Calculations on Pb4GeS2Se3 in R-3m (on the lattice of Pb4SnS2Se3) with PBE0 yield a theoretical VBM–CBM gap of 1.4 eV.

With WC, we obtain for Sc6ZrSnO2 in Cm (remark: doubtful: it includes the strain energy of another functional's geometry) an E_f of -1.5 eV per atom.

With DFT (PBEsol), we obtain for MgZn4S3Se2 in R3m an elastic stiffness coefficient c33 of 122.0 GPa, an elastic stiffness coefficient c44 of 23.11 GPa, a Poisson's ratio ν_H in the Hill approximation of 0.321, a longitudinal acoustic velocity (polycrystalline average) of 4.970 km s⁻¹, a polycrystalline shear wave velocity of 2.554 km s⁻¹ and a θ_D from elastic constants of 308.1 K.

With MACE-MPA-0 (machine-learned potential), we obtain for Ti2Mo5 in R-3m (remark: without LO-TO splitting) a highest-frequency Γ mode without LO–TO splitting of 285 cm⁻¹.

With MS1, we obtain for CdCuO2 in I-42d a magnetization M of 0.3 Bohr magnetons per atom.

With DFT (PBEsol), we obtain for LuGa3 in Pm-3m an E_f of -0.5 eV per atom. In experiments on it, the formation enthalpy is -209 kJ/mol (high-temperature direct synthesis calorimetry).

With GLLB-SC, we obtain for BaSCl in C2/m a theoretical VBM–CBM gap of 4.2 eV.

With PBEsol+D3(BJ), we obtain for BaLi4Sb2 in R-3m (+4.5% shear strain between [0001] and [11-20]) a theoretical smallest direct gap of 1.036 eV.

Calculations on YCr2AlO6 in R3 (R3 order with 62% unlike pairs) with DFT (PBEsol) (remark: not the ground state) yield a magnetization M of 0.6 Bohr magnetons per atom.

With PBEsol+U, we obtain for tetragonal BaTiO3 in P4mm a theoretical smallest direct gap of 2.631 eV. Experiment gives it a smallest direct gap of 3.13 eV (tetragonal, single crystal, 298 K, from k^2 extrapolation, optical absorption edge).

With HSE06 hybrid DFT, we obtain for Y2S2Se in Immm (remark: doubtful) a reciprocal of the direction-averaged inverse hole effective mass of 0.652 m_e.

With bond-order (force field), we obtain for ordered Cd0.5Zn0.5Te in R3m (-3% biaxial strain in the (0001) plane) (remark: without LO-TO splitting) a highest-frequency Γ mode without LO–TO splitting of 237 cm⁻¹.

With HSE06 hybrid DFT, we obtain for SrVAsO6 in P312 a theoretical density of 4.514 g/cm3, a mean nearest-neighbour (NN) spacing of 1.910 Å, a unit cell dimension a of 4.940 Å, a c of 5.386 Å and a ⟨d_NN⟩ (Sr site, 6-fold coordination) of 2.540 Å.

With SCAN+rVV10, we obtain for alpha-W a mean atomic volume of 16 Å^3/atom. In experiments on it, the volume is 15.85 Å³/atom (diffraction).

With HSE06 hybrid DFT, we obtain for GeSi8C in R3m an electronic DOS in a window of about ±0.2 eV centered on the Fermi energy of 0.021 states/eV per atom.

With r2SCAN meta-GGA, we obtain for SnZn4Se5 in I-4m2 a mean atomic volume of 25 Å^3/atom.